DFT results

## ordered Mg0.25Zn0.75O (space group Cm, monoclinic)
GW (G0W0@r²SCAN) results
calculated band gap: 3.66 eV
experiment: Mg0.25Zn0.75O (alloy, P63mc): band gap 3.83 eV (film, optical absorption)

## Ag2FeF5 (space group Immm)
HSE06 hybrid DFT results
calculated least direct gap: 3.48 eV

## Ti2MoSi6 (space group C222, orthorhombic)
r2SCAN meta-GGA results
interband ε2 (0.5 eV): 37
interband ε2 (0.75 eV): 27
interband ε2 (1 eV): 23
interband ε2 (1.25 eV): 19
interband ε2 (1.5 eV): 17
interband ε2 (2 eV): 15

## ScHfPd2 (space group Fm-3m, cubic)
r2SCAN meta-GGA results
electrons per atom (filled shells, Sc 3d): 1.7
band centre from the Fermi level (filled shells, Sc 3d): -2.57 eV
electrons per atom (filled shells, Hf 5d): 2.9
band centre from the Fermi level (filled shells, Hf 5d): -2.71 eV
electrons per atom (filled shells, Pd 4d): 9.2
band centre from the Fermi level (filled shells, Pd 4d): -3.94 eV